According to PET-OMat-S+D3(BJ) (machine-learned potential), MgCdZn2S4 (P3m1) has a C44 of 19.71 GPa, an isotropic Poisson ratio (VRH) of 0.344, a polycrystalline longitudinal elastic wave velocity vl of 5.027 km/s, a speed of sound (shear waves, polycrystal) of 2.452 km/s and a Debye temperature from elastic wave velocities of 294.8 K.
Experimentally, Mg2GeO4 (spinel, Fd-3m) has an optical gap of 5.1 eV (film, spectroscopic ellipsometry). At the SCAN0 level, magnesium orthogermanate (Imma) (16 GPa) shows a calculated lowest direct bandgap of 6.409 eV.
Experimentally, SiO2 (quartz, P3121) has a band gap of 9.0 eV (approximate). At the rMGGAC level, silica (Ama2) shows a calculated band gap of 6.81 eV.
Experiment gives unstrained MgSnN2 (alloy, Fm-3m) a band gap of 2.3 eV. At the DSH level, MgSnN2 (I-42d) (+2% uniaxial strain along [100], other dimensions held) shows a calculated lowest direct bandgap of 2.318 eV.
According to DD-r2SCANH, ordered Cd0.25Hg0.25Zn0.5Se (P3m1) has a calculated band gap of 1.31 eV.
According to r2SCAN, PbK2Br4 (C2/m) (remark: without LO-TO splitting) has a top zone-centre optical mode of 138 1/cm.
At the PBEsol level, Rb2Ga2SeTe3 (C2) shows a speed of sound (shear waves, polycrystal) of 1.387 km/s and a Debye temperature from elastic wave velocities of 141.2 K.
According to AM05, Hg6CdSe5Te2 (R3m) has a calculated band gap of 0.00 eV.
At the PBEsol level, ZnMg2O3 (Immm) shows a highest zone-center phonon frequency of the computed cell of 542.7 1/cm.
According to MACE-MPA-0 (machine-learned potential), InNbTa2 (P4/mmm) (remark: without LO-TO splitting) has a top zone-centre optical mode of 198 1/cm.
At the r2SCAN level, ordered Cd0.25Zn0.75Se0.75Te0.25 (Cm) shows an average distance d_avg from Zn to the 4 nearest atoms of 2.521 Å.
At the HSE06 level, Sn2Au2MgSr (P-3m1) shows an average DOS within approximately ±0.2 eV of the Fermi level of 0.302 states/eV per atom.
At the LDA level, NiPd5 (P4/mmm) shows an average DOS within approximately ±0.2 eV of the Fermi level of 1.923 states/eV per atom, a DOS spin polarization near EF of -29.25 % and a largest local magnetic moment (spin contribution) of 0.835 μB.
At the PBEsol level, SnCdNaKS4 (I-4) (remark: doubtful: the cell and its end members may not have kept one structure) shows a mixing energy relative to K2CdSnS4 and Na2CdSnS4 in the I-4 structure of -14.54 meV atom⁻¹.
At the PBEsol level, TiTaSi2 (P2/m) shows a cell volume per atom of 15.1 A^3/atom.
According to GW (G₀W₀@PBEsol), TaSc2LiO6 (R3) ((0001) plane strained biaxially by +2.25%) has a calculated lowest direct bandgap of 6.177 eV.